Crystal, Space group, Method, Remark, Result, experiment
Zr5Sn3P, #193, LDA, -, formation energy -0.9 eV per atom, -
K7Mn2O6I3, #8, r2SCAN, -, largest atomic moment 2.41 μB; magnetisation 0.00 T; lead of parallel spins over the best other order -155 meV per magnetic atom, -
LiCdP, #62, r2SCAN, -, formation energy -0.5 eV per atom, -
SrCa3S4, #221, r2SCAN+rVV10, -, formation energy -2.5 eV per atom, -
Lu12Ni5Pd2, #44, r2SCAN, -, magnetic moment 0.2 μB per atom, -
RbKO, #216, r2SCAN+rVV10, -, formation energy -1.2 eV per atom, -
PbO, R3m, optB86b-vdW, -, calculated band gap 0.5 eV, "PbO (tetragonal alpha-PbO (litharge), P4/nmm): band gap = 1.8 eV (single crystal, reflectivity)"
CaCo2Os2B4, #81, PBE, -, density 9.26 g/cm³; cohesive energy 6.33 eV/atom; states at Fermi level 0.20 per eV per atom, -
Sr2AuAs, P21/m, r2SCAN, -, volume 29 Å³ per atom, -
LuThPt2, #62, r2SCAN, -, volume 23 Å³ per atom, -
CsLaGeS4, #4, PBE, -, magnetic moment 0.0 μB per atom, -
CsFeF3, #15, r2SCAN+U, the magnetic order is undecided, magnetic moment 0.8 μB per atom, "CsFeF3 (6H hexagonal perovskite, P63/mmc): saturation moment per atom = 0.262 μB (4.2 K)"